Simulation summary

formula  space group  case  method  theoretical band gap [eV]  experimental value
strontium hydride  Fm$\bar{3}$m, cubic  (111)-oriented surface, film thickness 16.9 Å  r2SCAN+D4  1.6  -
KAlF4  I-4m2  (100) surface, 18.3 Å film  HSE06@PBE  8.3  -
GeSi$_3$  P3m1, trigonal  (11$\bar{2}$0)-oriented surface, 7.7 Å thick hydrogen-passivated film  HSE  2.4  -
InAlN$_2$  I$\bar{4}$2d, tetragonal  (110)-oriented surface, film thickness 6.6 Å  HSE  2.1  Al0.5In0.5N (alloy, wurtzite, P63mc): optical gap = 2.56 eV (film, sputtered on sapphire, degenerate n-type 10^20-10^21 cm-3, Burstein-Moss shifted)
Ga$_2$AlP$_2$As  Cm, monoclinic  -  DFT-LDA  1.4  -
SnGeSi$_6$O$_{16}$  C2/m, monoclinic  -  r²SCAN  4.2  -
cubic ZIS  Fd$\bar{3}$m, cubic  -  GGA-PBE  1.1  band gap = 2.0 eV (powder, UV-vis absorption edge)
PdPtSTe  R3m  sheet, 1 layer  r2SCAN+D3(BJ)  0.0  -
aluminum nitride  Fm$\bar{3}$m, cubic  (110)-oriented surface, film thickness 17.2 Å  PBE0@PBE  3.2  bulk AlN (phase not stated): band gap = 6.3 eV (5 K)
TiMoSi2  P21/m  (010) surface, 7.9 Å film  DFT-LDA  0.0  -
scheelite zirconium germanate  -  -  PBE0@PBE  6.8  -
MoSTe  P$\bar{3}$m1, trigonal  two-dimensional crystal, layer number N = 1  PBE+D3(BJ)  1.2  -
monoclinic Li2ZrO3  C2/c  -  PBE+U  3.9  smallest direct gap = 5.5 eV (powder, UV-vis diffuse reflectance)
In$_2$AuSb$_3$  Imm2, orthorhombic  -  GGA-PBE  0.0  -
Mg8Te3SSe4  R-3m  -  HSE  1.4  -
Sc$_5$InY$_2$N$_8$  Pm, monoclinic  -  GGA-PBEsol  0.3  -